Task: estimate the HSEsol result for MgAl4O7 [#15].
Answer: V/N 11 Å^3/atom

Q: What does r²SCAN+rVV10 give for KBa8Cu8P8 [P-3m1]?
A: The net spin moment is 0.0 μB/atom.

Q: What does r2SCAN give for La3O4Cl [#123]?
A: The net spin moment is 0.0 μB/atom.

Task: estimate the r2SCAN result for Hf5Ge3 [P63/mcm].
Answer: volumetric mass density 12.20 g/cm³, decomposition energy (negative if stable) 7 meV atom⁻¹, cohesion energy 6.22 eV atom⁻¹ and N(EF) 0.37 per eV per atom

Q: What does r2SCAN give for a (1 0 0)-oriented surface of ordered CoGe0.3Si0.7 [#4] (remark: on (100), next to Co)?
A: The ΔE‡_diss(H2O*, r²SCAN) is 1.27 eV, the activation barrier Ea for dissociative adsorption of H2O(g) calculated with the r2SCAN functional is 0.64 eV and the H2O dissociation TS energy (r2SCAN) is 0.64 eV.

Task: estimate the HSE06 result for Ru3BiSb5 [#4].
Answer: computed energy band gap 0.4 eV

Task: estimate the PBEsol result for K2Pt3Bi3 [#193] (remark: the magnetic order is undecided).
Answer: site magnetic moment (max.) 0.21 μ_B, magnetic polarization J 0.00 T, magnitude of the spin polarization at the Fermi level 0.00 % and magnetic energy difference ΔE = E_other − EFM (lowest-energy other order) -2 meV per magnetic atom

Task: estimate the r²SCAN+rVV10 result for Ag15AlSn7TcSe8S16 [#1].
Answer: heat of formation -0.3 eV atom⁻¹

Task: estimate the r²SCAN+U result for Cu3PO4 [P-43n].
Answer: computed energy band gap 0.8 eV

Task: estimate the r²SCAN+rVV10 result for ordered LiIn2Ga0.5Al0.5Sb2Te2 [#111].
Answer: shear modulus 17 GPa and Young's modulus (Y) 45 GPa

Q: What does r2SCAN give for ordered Ta2W9As0.5P0.5 [#99]?
A: The volumetric mass density is 17.86 g/cm³, the decomposition energy (negative if stable) is 100 meV atom⁻¹, the cohesion energy is 7.64 eV atom⁻¹ and the N(EF) is 0.31 per eV per atom.

Task: estimate the r²SCAN+rVV10 result for HfGe [#63].
Answer: heat of formation -0.7 eV atom⁻¹

Q: What does r2SCAN give for the (10-11) surface of Ru14B9 [P-6]?
A: The γ_surf is 3.1 J m⁻².

Q: What does r2SCAN give for NbCoAl [P4122]?
A: The bulk modulus B0 is 174 GPa.

Task: estimate the r²SCAN+rVV10 result for a (1 1 0)-oriented surface of β-Lu2Si2O7.
Answer: VBM depth below vacuum 6.8 eV

Task: estimate the r2SCAN result for MgGeO3 [#12].
Answer: shear modulus 77 GPa and Young's modulus (Y) 195 GPa

Task: estimate the r2SCAN result for In3GaO6 [Ia-3].
Answer: volumetric mass density 6.91 g/cm³, decomposition energy (negative if stable) 39 meV atom⁻¹ and cohesion energy 4.58 eV atom⁻¹

Task: estimate the r²SCAN+rVV10 result for GaSnS3Cl [#148].
Answer: heat of formation -0.7 eV atom⁻¹

Q: What does r2SCAN give for a (0 0 1)-oriented surface of Ba3Pb2O3 [#129] (remark: on the BaO side of (001), next to Ba and O)?
A: The DFT-r2SCAN energy of side-by-side H2 dissociation products is -0.03 eV.

Q: What does r²SCAN+rVV10 give for CaCN2 [#166]?
A: The V/N is 14 Å^3/atom.
In experiments on it, the volume is 14.54 Å³/atom (diffraction).

Q: What does r2SCAN give for Ta36Si17C18Sb [#187]?
A: The computed energy band gap is 0.0 eV.

Q: What does r2SCAN give for Nb2ReAu [#129]?
A: The V/N is 17 Å^3/atom.

Task: estimate the r²SCAN+rVV10 result for KHgB2CN [#8].
Answer: shear modulus 26 GPa and Young's modulus (Y) 65 GPa

Q: What does r2SCAN give for Ca7Mg10Al16Te40 [#146]?
A: The V/N is 32 Å^3/atom.